Calculated properties

orthorhombic ordered Na<sub>0.5</sub>Li<sub>0.5</sub>FeF<sub>3</sub> (Amm2), +2% axial strain in the [001] direction by LDA -> magnetic moment 0.80 μB per atom
LaTaO4 (P-4m2) by HSE06@PBE -> calculated band gap 3.88 eV
ordered AlTe<sub>0.25</sub>Se<sub>0.5</sub>S<sub>0.25</sub>, free-standing 2D crystal by PBEsol -> electron effective mass 0.45 electron masses
monoclinic In<sub>6</sub>Se<sub>7</sub> (P2<sub>1</sub>/m), at a pressure of 2 GPa by LDA -> volume 23.7 Å³ per atom; vs experiment: In6Se7 (P21) at ambient pressure: volume = 25.55 Å³/atom (diffraction)